[SevenNet-0+D3(BJ) (machine-learned potential)] Pt3S4O2 in R3: atomic volume = 16 Å³ per atom
[PBEsol] orthorhombic Hg2MgS3 in Imm2, orthorhombic: atomic volume = 24 Å³ per atom
[r2SCAN] tetragonal Ca2O4Ta in I4/mmm, tetragonal, at p = 2 GPa: atomic volume = 13 Å³ per atom
[HSE06] tetragonal AgEuFSe in P4/nmm, tetragonal, uniaxial [110] strain of +1%: atomic volume = 20 Å³ per atom; vs experiment: unstrained AgEuFSe (P4/nmm): volume 19.89 Å³/atom (293 K, diffraction)